First-principles data

We ran MEAM (force field) on MnNi7 [Im-3m] (remark: doubtful: the cell is unstable against strain in DFT) and found that its elastic constant C11 is 109.8 GPa, its elastic constant C12 is 211.0 GPa and its elastic constant C44 is 135.8 GPa.
We ran HSE06 on Ag3ReF7 [Cm] (remark: doubtful) and found that its calculated band gap is 1.76 eV.
We ran mBEEF on In8Pb3 [C2/m] (remark: doubtful: the k-mesh, or the interpolation on it, may be too coarse) and found that its density of states within about 0.4 eV of the Fermi level is 0.416 states/eV per atom.
We ran PBEsol on MnSe [Cmcm] (remark: not the ground state; doubtful: it relaxed to a cell whose proportions differ from the given one's by over 8%) and found that its calculated band gap is 0.00 eV. When MnSe (NaCl type, Fm-3m) is measured, the band gap is 2.5 eV.
We ran LDA on Hf5S3Se6Te [P3m1] and found that its density of states within about 0.4 eV of the Fermi level is 0.167 states/eV per atom.
We ran PET-OMat-S (machine-learned potential) on Pd3CoPtNi5 [Pm] (remark: without LO-TO splitting) and found that its highest zone-center phonon is 250 cm-1.
When Hf5Al2N3 [R-3m] (uniaxial [11-20] strain of -1%) is calculated with r²SCAN, the volume is 14.7 Å³/atom.
We ran r²SCAN on In2PbFeCl6 [R-3] (uniaxial [11-20] strain of -2.4%) and found that its magnetic moment is 0.40 μB/atom.
We ran PET-OMat-S (machine-learned potential) on PtSeO4 [Cmcm] (at 2.5 GPa) and found that its volume is 12.1 Å³/atom.
When Cs2RbTl3I6 [C2/m] is calculated with PET-OMat-S (machine-learned potential), the volume is 51.3 Å³/atom.
We ran PBEsol on Ta5Sb [Cmmm] (remark: without LO-TO splitting) and found that its highest zone-center phonon is 202 cm-1.
When C10H8Br2Cl2P2Pt [P-1] is calculated with rVV10, the calculated band gap is 1.81 eV.
When HfW2O8 [P-3m1] ((0001) plane strained biaxially by -1%) is calculated with LMBJ, the calculated band gap is 4.97 eV.
We ran vdW-DF3-opt1 on Zn2InSb2 [I4/mmm] ((110) plane strained biaxially by +1.2%) and found that its volume is 24.4 Å³/atom.
When IrAsTe [Pmn21] is calculated with optB88-vdW, the volume is 21.7 Å³/atom.
When NiCu4Al2 [R-3m] is calculated with HSE06, the density of states within about 0.2 eV of the Fermi level is 0.251 states/eV per atom.
When Ta2NbMo3 [I4/mmm] (I4/mmm ordering, 67% unlike pairs) is calculated with PET-OMat-S (machine-learned potential), the transverse speed of sound in a polycrystal is 2.179 km/s and the elastic Debye temperature is 285.4 K.
When InAlO3 [R3c] ((0001) plane strained biaxially by -0.5%) is calculated with rev-vdW-DF2, the calculated band gap is 2.56 eV.
We ran PBEsol on Mg3HfTi2Ag6 [Cmmm] and found that its magnetic moment is 0.14 μB/atom.
We ran PBEsol on Cs2IrF5 [P4/mmm] and found that its elastic constant C44 is 8.93 GPa, its highest zone-centre vibration of the computed cell is 620.6 cm⁻¹, its Poisson's ratio (Hill average) is 0.294, its longitudinal speed of sound in a polycrystal is 2.721 km/s, its transverse speed of sound in a polycrystal is 1.471 km/s and its elastic Debye temperature is 175.6 K.
When K2Ge2Se5 [P21/c] is calculated with HISS, the calculated smallest direct gap is 3.367 eV.
When SrCaF4 [P4/mmm] (-3% equibiaxial strain in (001), other strain components zero) is calculated with HSE06, the mean distance to the nearest neighbour is 2.386 Å, the shortest distance from Sr to its first shell of neighbours is 2.438 Å and the longest distance from Sr to its first shell of neighbours is 2.440 Å.
When In7AlAs8 [Amm2] (keeping the In7AlSb8 lattice) is calculated with LDA, the calculated band gap is 0.00 eV.
When Ta3Nb3Pt2 [Pmm2] is calculated with r²SCAN, the calculated band gap is 0.00 eV.
We ran LDA on Sr2Al2O5 [Immm] and found that its electron effective mass is 0.49 m_e.
We ran r²SCAN+D3(BJ) on CuInBr4 [C2/m] (+2.4% equibiaxial strain in (100), other strain components zero) and found that its mean distance to the nearest neighbour is 2.679 Å, its shortest distance from Cu to its first shell of neighbours is 2.695 Å and its longest distance from Cu to its first shell of neighbours is 2.735 Å.
When Co2Ni2GeSi [P4mm] (on the lattice of Pt2Ni2GeSi) is calculated with MACE-MPA-0 (machine-learned potential), the bulk modulus is 84 GPa.
We ran r²SCAN on CsHg [P-1] and found that its bulk modulus is 7 GPa.
We ran rev-vdW-DF2 on Ti4PtS10 [C2/m] (on the lattice of Sn4PtS10) and found that its hole mass (harmonic mean over directions) is 1.135 m_e.
When KZnP [P-6m2] (keeping the RbZnP lattice) is calculated with r²SCAN0+SOC, the calculated band gap is 1.99 eV.
We ran MGGAC on RbKZnTe [F-43m] (keeping the RbKHgTe lattice) and found that its calculated band gap is 2.33 eV.
When SrTa4O11 [P6322] (pressure: 8 GPa) is calculated with PBEsol, the volume is 12.5 Å³/atom. Measurements on SrTa4O11 (P6322) at ambient pressure find a volume of 13.05 Å³/atom (295 K, diffraction).